Formula & Space group & Theory & Atomic volume [Å³/atom] & experiment \\
\hline
AlMgLa$_{3}$CaO$_{8}$ & Amm2 & hybrid DFT (HSE06) & 12.8 & - \\
Hg$_{3}$Te$_{2}$S & P3m1 & r2SCAN+rVV10 & 31.6 & - \\
Ga$_{2}$PdLi & Fm-3m & r2SCAN+rVV10 & 14.1 & volume 13.87 Å³/atom (diffraction) \\
BaCaSi & Pnma & hybrid DFT (HSE06) & 33.1 & - \\
SnHg$_{2}$Th & Fm-3m & DFT (r2SCAN) & 25.5 & - \\
LiZnPS4 & I-4 & DFT (r2SCAN) & 21.3 & volume 20.96 Å³/atom (diffraction) \\
Ba3CrO6 & Cmc21 & DFT (r2SCAN) & 20.2 & - \\
GaSiO3 & P1 & DFT (r2SCAN) & 14.9 & - \\
Zn$_{2}$V$_{3}$N & P4$_{1}$32 & DFT (r2SCAN) & 11.6 & - \\
InCo$_{2}$Pr & Pmma & DFT-PBEsol & 18.4 & - \\
Mo$_{2}$Mg$_{4}$O$_{9}$ & C2/c & r2SCAN+U & 10.6 & - \\
Zn$_{2}$MgSe$_{3}$ & Cc & hybrid DFT (HSE06) & 24.2 & - \\
Li2FeF5 & C2/c & r2SCAN+U & 10.4 & - \\
NiRhAs & P4/nmm & DFT (r2SCAN) & 14.1 & volume 12.93 Å³/atom (diffraction) \\
GeSi$_{7}$ & P-43m & r2SCAN+rVV10 & 20.3 & - \\
CuNaO$_{2}$ & C2/m & DFT (r2SCAN) & 11.3 & volume 11.44 Å³/atom (diffraction) \\
BaKBO$_{3}$ & C2/m & r2SCAN+rVV10 & 15.2 & - \\
Fe2Co5Si & P4/mmm & DFT (r2SCAN) & 11.1 & - \\
GaMg$_{2}$SbN$_{4}$ & Pc & DFT (r2SCAN) & 12.9 & - \\
BiSb2Te4 & R-3m & r2SCAN+rVV10 & 32.8 & - \\
Pb$_{3}$Rh$_{2}$ & R-3c & DFT (r2SCAN) & 23.8 & - \\
RuNiLaSrO$_{6}$ & Pc & DFT (r2SCAN) & 12.1 & - \\
MnFeCo2 & Fm-3m & DFT (r2SCAN) & 11.5 & - \\
Fe$_{2}$P$_{2}$O$_{7}$ & P2$_{1}$/c & r2SCAN+U & 11.1 & volume 10.37 Å³/atom (296 K, diffraction) \\